When Al2Ni9O12 (No. 12) is calculated with r2SCAN+U, the V/N is 9.2 A^3/atom.
When Ni3La (No. 166) is calculated with r2SCAN+rVV10, the V/N is 14.8 A^3/atom. Experimentally, Ni3La (R-3m) has a volume of 15.56 Å³/atom (diffraction).
We ran DFT (r2SCAN) on Mo5TaHTe8 (No. 2) and found that its V/N is 25.0 A^3/atom.
We ran DFT (r2SCAN) on ordered Na0.5Li0.5Zn2Ta2F15 (No. 13) and found that its V/N is 14.0 A^3/atom.
When YCa2LiO4 (No. 141) is calculated with DFT (r2SCAN), the V/N is 13.2 A^3/atom.
We ran DFT (r2SCAN) on LaHfSbO6 (P312) and found that its V/N is 14.4 A^3/atom.
When Na7Bi2Nb5O21 (R3) is calculated with DFT (r2SCAN), the V/N is 12.2 A^3/atom.
When BaPbTi2O6 (I4mm) is calculated with HSEsol, the V/N is 12.4 A^3/atom.
When Gd3InS6 (Pnnm) is calculated with DFT (r2SCAN), the V/N is 21.9 A^3/atom.
We ran DFT (r2SCAN) on Ba26EuGe12O3 (I4/m) and found that its V/N is 36.0 A^3/atom.
We ran DFT (r2SCAN) on MoCoN2 (No. 194) and found that its V/N is 9.5 A^3/atom.
We ran hybrid DFT (HSE06) on PbPr6O20P4 (No. 2) and found that its V/N is 14.0 A^3/atom.
We ran r2SCAN+rVV10 on GeSi2O6 (No. 62) and found that its V/N is 8.4 A^3/atom.
When ordered Mg0.5Zn0.5Te (No. 115) is calculated with r2SCAN+rVV10, the V/N is 30.8 A^3/atom.
We ran DFT (r2SCAN) on Ru2Y5Sb (No. 140) and found that its V/N is 25.2 A^3/atom.
We ran DFT (r2SCAN) on BaPdGe (P213) and found that its V/N is 26.3 A^3/atom.